Simulation summary

crystal, symmetry, system, theory, remark, result, measured
Ba2IrO4, P4/mmm, -, GGA-PBEsol, "not the ground state; doubtful: the moment doesn't fit the electron count, so bands are partly filled on this k-mesh", density of states within about 0.4 eV of the Fermi energy 0.432 states/eV per atom; spin polarisation near the Fermi level -17.26 %; maximum atom-resolved spin moment 1.172 Bohr magnetons, "Ba2IrO4 (I4/mmm): ordered moment = 0.34 μB (for Ir, muon spin rotation)"
BaNiRuGe2, I-4m2, -, AM05, -, density of states within about 0.4 eV of the Fermi energy 0.401 states/eV per atom, -
monoclinic Mo3 S5 Se3 Ti1, "Cm, monoclinic", -, r2SCAN+D3(BJ), -, density of states within about 0.4 eV of the Fermi energy 0.291 states/eV per atom, -
rhombohedral Au1 Cu2 Sn3, "R-3c, rhombohedral", -, r²SCAN, -, density of states within about 0.4 eV of the Fermi energy 0.322 states/eV per atom, -
trigonal Cs1 F6 Hg1 Li1, "P312, trigonal", -, GGA-PBEsol, "doubtful: the cells may differ in a second way, such as a distortion that only some of them made, so their differences needn't come from the stated change", density of states within about 0.4 eV of the Fermi energy 0.606 states/eV per atom, -
rhombohedral Ni5 Sn1, "R32, rhombohedral", "Co replacing Ni (next to 9 Ni and 3 Sn), 1 in 20", TM, "doubtful: the average over energy may be far from the value at the Fermi level itself, and can even change the other way", density of states within about 0.4 eV of the Fermi energy 1.348 states/eV per atom, -
TaRe3S4Te4, R3m, "P substituting for Te (next to 3 Re), 1 in 16", r2SCAN+D3(BJ)-ATM, -, density of states within about 0.4 eV of the Fermi energy 0.379 states/eV per atom, -
La2Cu5PdAl, Cm, -, GGA-PBEsol, -, density of states within about 0.4 eV of the Fermi energy 0.570 states/eV per atom, -
monoclinic Ni2 Si4 Ti3, "C2/m, monoclinic", "Ag replacing Ni, 1 in 8", HSE, -, density of states within about 0.4 eV of the Fermi energy 0.355 states/eV per atom, -
rhombohedral K3 Na3 Nb8 O35 P5, "R32, rhombohedral", "Cl replacing O (site 6 of 7), 1 in 35", HISS, "doubtful: the average over energy may be far from the value at the Fermi level itself, and can even change the other way", density of states within about 0.4 eV of the Fermi energy 0.109 states/eV per atom, -
tetragonal Al1 Nb2 Zr1, "P4/mmm, tetragonal", -, TASK, -, density of states within about 0.4 eV of the Fermi energy 0.839 states/eV per atom, -
Heusler NbCo2Al, -, -, HSE, -, density of states within about 0.4 eV of the Fermi energy 0.301 states/eV per atom; maximum atom-resolved spin moment 1.441 Bohr magnetons, ordered moment = 0.67 μB (for Co)
rhombohedral Ba1 Cu1, "R-3m, rhombohedral", "neutral interstitial O, 28-atom cell", HSE, "doubtful: the average over energy may be far from the value at the Fermi level itself, and can even change the other way", density of states within about 0.4 eV of the Fermi energy 0.584 states/eV per atom, -
Ti3ZnN, Cmcm, "P substituting for N, 1 in 6", MS1, -, density of states within about 0.4 eV of the Fermi energy 0.649 states/eV per atom, -
orthorhombic Fe6 Ga6 Mn1, "Immm, orthorhombic", "neutral Mn on the Ga site (6-fold site), 26-atom cell", r²SCAN, -, density of states within about 0.4 eV of the Fermi energy 0.439 states/eV per atom; spin polarisation near the Fermi level -20.07 %; total magnetic moment per cell 35.75 Bohr magnetons; maximum atom-resolved spin moment 3.829 Bohr magnetons, -
monoclinic C4 Nb1 Si3, "Pm, monoclinic", -, GFN1-xTB (tight binding), -, density of states within about 0.4 eV of the Fermi energy 0.439 states/eV per atom, -
θ-Al2Cu, -, "Ta replacing Cu, 12.5% Ta", LDA, -, density of states within about 0.4 eV of the Fermi energy 0.383 states/eV per atom, -
cubic Mg1 N1 Sr3, "Pm-3m, cubic", "O replacing N, 1 in 8", LDA, -, density of states within about 0.4 eV of the Fermi energy 0.802 states/eV per atom, -
MnFe3Se4, P-42m, "As substituting for Se, 1 in 16", HSE, -, density of states within about 0.4 eV of the Fermi energy 0.005 states/eV per atom; total magnetic moment per cell 3 Bohr magnetons; maximum atom-resolved spin moment 3.794 Bohr magnetons, -
hexagonal Ag4 Cd6 Sr1, "P-6m2, hexagonal", -, MS-B86bl, -, density of states within about 0.4 eV of the Fermi energy 0.399 states/eV per atom, -
cubic Al1 Co1 Ru1, "F-43m, cubic", "neutral Al on the Ru site, 24-atom cell", HSE12s, -, density of states within about 0.4 eV of the Fermi energy 0.417 states/eV per atom; spin polarisation near the Fermi level -23.87 %; total magnetic moment per cell 20.96 Bohr magnetons; maximum atom-resolved spin moment 2.287 Bohr magnetons, -
ZrCu4Al, F-43m, "Sn substituting for Al, 1 in 4", r2SCAN+SOC, -, density of states within about 0.4 eV of the Fermi energy 0.583 states/eV per atom, -
rhombohedral Ag2 Ba1 In4 Pd1, "R-3m, rhombohedral", "Cu replacing Pd, 1 in 4", r²SCAN, -, density of states within about 0.4 eV of the Fermi energy 0.384 states/eV per atom, -
Co3Ni3Cu, R3m, "Pd substituting for Co (next to 9 Co and 3 Ni), 16.7% Pd", GGA-PBEsol, -, density of states within about 0.4 eV of the Fermi energy 1.146 states/eV per atom; spin polarisation near the Fermi level -60.53 %; total magnetic moment per cell 12.02 Bohr magnetons; maximum atom-resolved spin moment 1.739 Bohr magnetons, -
cubic Ca3 Mg1 N1, "Pm-3m, cubic", -, GGA-PBEsol, -, density of states within about 0.4 eV of the Fermi energy 0.690 states/eV per atom, -
orthorhombic Cu9 Ni1 Pt2, "Cmmm, orthorhombic", "neutral vacant Cu site (site 3 of 4), 24-atom cell", GGA-PBEsol, -, density of states within about 0.4 eV of the Fermi energy 0.645 states/eV per atom, -
monoclinic Ca3 Pt7 Zn2, "C2/m, monoclinic", "neutral vacant Zn site, 36-atom cell", r2SCAN+SOC, -, density of states within about 0.4 eV of the Fermi energy 0.493 states/eV per atom, -
trigonal As2 Cu2 La1 Sr1, "P-3m1, trigonal", "neutral Sr on the La site, 24-atom cell", HISS, -, density of states within about 0.4 eV of the Fermi energy 0.258 states/eV per atom, -
Si5C, Cm, "Sb substituting for Si (site 5 of 10), 5% Sb", r²SCAN, -, density of states within about 0.4 eV of the Fermi energy 0.083 states/eV per atom, -
Nb6IrSn, Pm-3, -, mBEEF, -, density of states within about 0.4 eV of the Fermi energy 1.019 states/eV per atom, -
monoclinic Cr1 Pd1 Pt1 Rh1, "Pm, monoclinic", "neutral Rh on the Cr site, 32-atom cell", HSE, -, density of states within about 0.4 eV of the Fermi energy 0.573 states/eV per atom; spin polarisation near the Fermi level 8.20 %; total magnetic moment per cell 1.229 Bohr magnetons; maximum atom-resolved spin moment 3.206 Bohr magnetons, -
Pt3TeS2Se3, P3m1, "neutral Pt-on-Se antisite (site 2 of 3), 36-atom cell", optB88-vdW, -, density of states within about 0.4 eV of the Fermi energy 0.242 states/eV per atom, -